1. A15 V3Pt [Pm-3n]: GGA-PBEsol ν_VRH 0.308, longitudinal wave velocity of the polycrystalline aggregate 5.966 km/s, S-wave velocity of the polycrystalline material 3.142 km/s, θD from the mean sound velocity 440.0 K
2. cubic barium fluoride, P = 12 GPa: GGA-PBEsol ν_VRH 0.401, longitudinal wave velocity of the polycrystalline aggregate 5.056 km/s, S-wave velocity of the polycrystalline material 2.052 km/s, θD from the mean sound velocity 270.5 K [experiment: BaF2 (cubic, Fm-3m) at ambient pressure: Debye temperature 282 K; BaF2 (fluorite, Fm-3m) at ambient pressure: Poisson's ratio 0.31, longitudinal speed of sound 4.342 km/s (298 K, Hill average, pulse superposition), transverse speed of sound 2.28 km/s (polycrystal)]
3. cubic perovskite cesium calcium fluoride [No. 221]: GGA-PBEsol ν_VRH 0.269, longitudinal wave velocity of the polycrystalline aggregate 4.713 km/s, S-wave velocity of the polycrystalline material 2.649 km/s, θD from the mean sound velocity 333.6 K
4. zincblende silicon carbide, uniaxially strained by +1% along [110]: GGA-PBEsol ν_VRH 0.166, longitudinal wave velocity of the polycrystalline aggregate 12.04 km/s, S-wave velocity of the polycrystalline material 7.619 km/s, θD from the mean sound velocity 1143 K [experiment: unstrained SiC (3C, F-43m): Debye temperature 1200 K (300 K); unstrained SiC (beta, F-43m): Poisson's ratio 0.21 (polycrystal, 298 K, CVD); unstrained SiC (cubic, F-43m): longitudinal speed of sound 11.2 km/s; unstrained SiC (phase not stated): transverse speed of sound 7485 m/s (ceramic)]
5. NaI [Fm-3m]: GGA-PBEsol ν_VRH 0.273, longitudinal wave velocity of the polycrystalline aggregate 2.781 km/s, S-wave velocity of the polycrystalline material 1.553 km/s, θD from the mean sound velocity 160.7 K [experiment: Poisson's ratio 0.27 (cubic, 293 K, polycrystal average from single-crystal data), longitudinal speed of sound 2.731 km/s (NaCl structure, polycrystal, derived from elastic constants and density, VRH average), transverse speed of sound 1.518 km/s (NaCl structure, polycrystal, derived from elastic constants and density, VRH average), Debye temperature 156.1 K (NaCl structure, from elastic constants)]
6. rubidium bromide [No. 225], using the RbI cell parameters: LDA ν_VRH 0.138, longitudinal wave velocity of the polycrystalline aggregate 2.113 km/s, S-wave velocity of the polycrystalline material 1.369 km/s, θD from the mean sound velocity 125.4 K [experiment: unstrained RbBr (NaCl structure, Fm-3m): longitudinal speed of sound 2.587 km/s (polycrystal, derived from elastic constants and density, VRH average); unstrained RbBr (phase not stated): Debye temperature 130 K (100 to 300 K, calorimetric, chosen to fit specific heat at 100-300 K); unstrained RbBr (rock salt, Fm-3m): Poisson's ratio 0.298 (single crystal, 295 K, Hill average of single-crystal constants, ultrasonic pulse), transverse speed of sound 1.387 km/s (single crystal, 295 K, Hill average of single-crystal constants, ultrasonic pulse)]
7. K2SnF6 [Fm-3m]: GGA-PBEsol ν_VRH 0.324, longitudinal wave velocity of the polycrystalline aggregate 2.775 km/s, S-wave velocity of the polycrystalline material 1.416 km/s, θD from the mean sound velocity 184.1 K
8. VMoN₂ [No. 44]: GGA-PBEsol ν_VRH 0.230, longitudinal wave velocity of the polycrystalline aggregate 9.376 km/s, S-wave velocity of the polycrystalline material 5.552 km/s, θD from the mean sound velocity 875.5 K
9. cubic Ti₃Sb: GGA-PBEsol ν_VRH 0.399, longitudinal wave velocity of the polycrystalline aggregate 5.097 km/s, S-wave velocity of the polycrystalline material 2.089 km/s, θD from the mean sound velocity 273.2 K [experiment: Debye temperature 251 K (polycrystal, calorimetric, T³ term of the low-temperature heat capacity)]
10. zincblende magnesium telluride: PET-OMAD-S (machine-learned potential) ν_VRH 0.396, longitudinal wave velocity of the polycrystalline aggregate 3.721 km/s, S-wave velocity of the polycrystalline material 1.544 km/s, θD from the mean sound velocity 161.5 K
11. antifluorite Mg2Sn [Fm-3m]: GGA-PBEsol ν_VRH 0.232, longitudinal wave velocity of the polycrystalline aggregate 4.786 km/s, S-wave velocity of the polycrystalline material 2.829 km/s, θD from the mean sound velocity 316.8 K [experiment: Debye temperature 240 K (300 K)]
12. spinel lithium molybdate: GGA-PBEsol ν_VRH 0.273, longitudinal wave velocity of the polycrystalline aggregate 5.617 km/s, S-wave velocity of the polycrystalline material 3.139 km/s, θD from the mean sound velocity 474.0 K
13. zinc-blende CdSe [F-43m], -1% biaxial strain in the (001) plane: GGA-PBEsol ν_VRH 0.369, longitudinal wave velocity of the polycrystalline aggregate 3.582 km/s, S-wave velocity of the polycrystalline material 1.632 km/s, θD from the mean sound velocity 180.4 K [experiment: unstrained CdSe (P63mc): Poisson's ratio 0.37, longitudinal speed of sound 3.63 km/s, transverse speed of sound 1.54 km/s (300 K), Debye temperature 181 K]
14. potassium calcium fluoride [No. 221]: GGA-PBEsol ν_VRH 0.285, longitudinal wave velocity of the polycrystalline aggregate 5.813 km/s, S-wave velocity of the polycrystalline material 3.187 km/s, θD from the mean sound velocity 410.0 K
15. potassium telluride [No. 225], P = 3 GPa: GGA-PBEsol ν_VRH 0.398, longitudinal wave velocity of the polycrystalline aggregate 3.401 km/s, S-wave velocity of the polycrystalline material 1.402 km/s, θD from the mean sound velocity 140.7 K
16. rocksalt rubidium hydride [No. 225]: GGA-PBE ν_VRH 0.200, longitudinal wave velocity of the polycrystalline aggregate 2.962 km/s, S-wave velocity of the polycrystalline material 1.815 km/s, θD from the mean sound velocity 197.2 K